First-principles data

| Formula | Space group | System | measured | Method | Remark | Result |
|---|---|---|---|---|---|---|
| tetragonal ordered CdS0.5Se0.5 | P-4m2 | -2.4% (001) biaxial strain | - | WC | - | directionally averaged hole effective mass (harmonic mean) 0.169 mₑ |
| fluorite-type SrCl2 | Fm-3m | +1% biaxial strain in the (110) plane | unstrained SrCl2 (Fm-3m): density = 3.1 g/cm³ | GGA-PBEsol | - | crystallographic density D_x 3.155 g cm⁻³; mean NN distance 2.991 Å; smallest first-neighbour distance of chlorine 2.991 Å; first-shell Cl bond distance (max.) 3.017 Å; strain component in the direction normal to (110) -1.016 % |
| antifluorite K2Se | Fm-3m | at 3 GPa | - | GGA-PBEsol | - | Poisson's ratio (Voigt–Reuss–Hill average) 0.374; polycrystalline longitudinal sound velocity 3.898 km s⁻¹; transverse sound velocity v_t of the polycrystalline aggregate 1.748 km s⁻¹; Debye temperature from elastic wave velocities 184.5 K |
| rock-salt NaF | Fm-3m | -1% uniaxial strain along [111] | - | r²SCAN+D3(BJ) | - | strain energy 0.501 meV/atom; σ_uniaxial (tensile > 0) -0.755 GPa |
| hexagonal TiTaN2 | P-6m2 | - | - | GGA-PBEsol | - | crystallographic density D_x 10.77 g cm⁻³; mean NN distance 2.146 Å; unit-cell parameter a 2.935 Å; lattice constant c 5.306 Å; mean distance d_avg of the 6 nearest atoms from the Ti site 2.141 Å |
| wurtzite Si0.5Ge0.5 | P63mc | +2.4% (0001) biaxial strain | - | DFT-LDA | - | atomic volume 21.4 Å³/atom |
| Pt2Si | I4/mmm | at 6 GPa | Pt2Si (I4/mmm): resistivity = 35.2 μΩ cm (film, 295 K, four-point probe) | GGA-PBEsol | - | ρ_ab (phonon-limited, 300 K) 4.406 μΩ·cm; phonon-induced electrical resistivity in the c direction at 300 K 3.298 μΩ·cm; EPC constant λ 0.262; electron mean free path at 300 K 38.59 nm |
| rhombohedral SnN3 | R-3m | - | - | DFT-LDA | doubtful | density of states N(E) averaged over approximately E_F ± 0.2 eV 0.092 states/eV per atom |
| tetragonal PbSe2 | P42/mnm | - | - | GGA-PBE | doubtful: it includes the strain energy of another functional's geometry | heat of formation 0.10 eV/atom |
| trigonal ordered Ga0.5Al0.5As | P3m1 | +3.6% strain along the [0001] axis, no transverse cell relaxation | - | PBE0 | - | calculated band gap 1.97 eV |
| alpha-LiAlO2 | - | - | - | GGA-PBEsol | without LO-TO splitting | top zone-centre optical mode 714 cm⁻¹ |
| graphite (C) | P63/mmc | - | volume = 8.82 Å³/atom (diffraction) | DFT-LDA | - | atomic volume 8.4 Å³/atom |